Computed values

Compound & Space group & System & Functional & Result & observed \\
\hline
Li5Ga2C12 & P-3m1 & - & r2SCAN+rVV10 & volume 10.2 Å³/atom & - \\
SnGe9 & P2/c & (102) surface & r2SCAN+rVV10 & surface energy 1.15 J/m2 & - \\
Al6C3N2 & R-3m & - & HSE06 hybrid DFT & magnetic moment 0.00 μB/atom & - \\
In2ZnSiP4 & Pc, No. 7 & - & r2SCAN+rVV10 & volume 21.9 Å³/atom & - \\
Tl2Sc6Sb3Te6 & P-31m & - & DFT (PBEsol) & magnetic moment 0.00 μB/atom & - \\
La2O3 & R-3c & - & r2SCAN meta-GGA & bulk modulus 106 GPa & La2O3 (P-3m1): bulk modulus = 102 GPa (powder, high-pressure X-ray diffraction) \\
BaLu2O4 & Cmcm & - & r2SCAN meta-GGA & volume 15.1 Å³/atom & - \\
TiTl2O3 & P21/m, No. 11 & (350) slab & r2SCAN meta-GGA & surface energy 0.26 J/m2 & - \\
SrSc3S4 & R-3m & compare: mixture & BEEF-vdW & formation energy in BEEF-vdW -1.913 eV per atom; spread of the formation energy over BEEF-vdW's ensemble 0.194 eV per atom; spread of the energy above the mixture of its competing phases 19 meV per atom; share of the ensemble in which it lies below the mixture of its competing phases 0.00 % & - \\
MoTaSn2Zr12O32 & Fmm2, No. 42 & - & r2SCAN meta-GGA & formation energy -3.30 eV/atom & - \\
Zr24CaNa9N36 & P2/m, No. 10 & - & r2SCAN meta-GGA & magnetic moment 0.00 μB/atom & - \\
Bi2Se & P-3m1, No. 164 & - & r2SCAN+D4 & density 8.58 g/cm³; energy above competing phases 7 meV/atom; states at Fermi level 0.05 per eV per atom & - \\
Zn2SF2 & P42/nmc, No. 137 & - & DD-r2SCANH with spin-orbit coupling & excess of the least direct gap over the band gap by DD-r2SCANH 0.17 eV & - \\
Sn2Zr2Y3Sb & I4/mmm, No. 139 & (001) slab & r2SCAN meta-GGA & adsorption energy of whole CH4 in r2SCAN -0.18 eV & - \\
Sn3HgAg7GdTe4Se8 & P1, No. 1 & - & r2SCAN meta-GGA & formation energy -0.38 eV/atom & - \\
Al3Sc2Bi3O12 & Ia-3d, No. 230 & - & HSE06 hybrid DFT & computed least direct gap 4.66 eV & - \\